Calculated properties

Pt2Cu (space group P63/mmc), (0001) surface, 19.7 Å film / PBEsol+SOC (remark: doubtful) / mean density of states in a window of roughly ±0.2 eV centred on EF: 0.976 states/eV per atom
strontium lanthanum cobalt hydride (SrLaCoH6) (space group F-43m, No. 216), (110) surface plane, 7.7 Å slab / LDA / mean density of states in a window of roughly ±0.2 eV centred on EF: 0.479 states/eV per atom / spin polarization ratio near the Fermi energy: 25.40 % / highest spin moment of any atom: 0.205 μB
VPd3 (space group Pm-3m) / PBEsol / mean density of states in a window of roughly ±0.2 eV centred on EF: 1.157 states/eV per atom / average Fermi velocity: 2.121 10⁵ m/s / spin polarization ratio near the Fermi energy: 88.96 % / arithmetic mean of the Voigt and Reuss shear moduli: 95.68 GPa / Hill-averaged Young's modulus: 249.4 GPa / elastic constant C11: 294.6 GPa [experiment: VPd3 (I4/mmm): shear modulus = 75.5 GPa (ultrasonic sound velocities at 10 MHz)]
ScAu2AgGa2 intermetallic (space group P-3m1, No. 164), (11-20) surface plane, 6.7 Å slab / LDA / mean density of states in a window of roughly ±0.2 eV centred on EF: 0.551 states/eV per atom